Nd(HCO2)3 (No. 160)
functional: r2SCAN+rVV10
volume: 10.0 Å³/atom
measured: volume 10.12 Å³/atom (296 K, diffraction)

Sr3P4 (No. 43)
functional: r2SCAN+rVV10
volume: 25.7 Å³/atom
measured: volume 25.90 Å³/atom (diffraction)

CePt3Al2 (No. 191)
functional: r²SCAN
volume: 17.9 Å³/atom
measured: volume 17.75 Å³/atom (diffraction)

CuAuS (No. 63)
functional: r²SCAN
volume: 20.6 Å³/atom

Ba2Ti3O8 (No. 12)
functional: r²SCAN
volume: 14.4 Å³/atom

Mg3Zn12SnSe16 (Cm), no spin
functional: r2SCANh
volume: 24.0 Å³/atom

HfSi (No. 63)
functional: r²SCAN
volume: 16.9 Å³/atom
measured: HfSi (Pnma): volume 16.97 Å³/atom (diffraction)

Ta3Te2 (I4/mmm)
functional: r2SCAN+D4
volume: 22.6 Å³/atom

Ba3SnN (P4/mmm), no spin
functional: r²SCAN
volume: 33.9 Å³/atom

Cu8Ga7RuO16 (No. 1)
functional: r²SCAN
volume: 11.7 Å³/atom

chalcopyrite-ordered GaSb0.5As0.5
functional: r2SCAN+rVV10
volume: 25.3 Å³/atom

Cu2GaTe3 (Cc)
functional: r2SCAN+rVV10
volume: 26.0 Å³/atom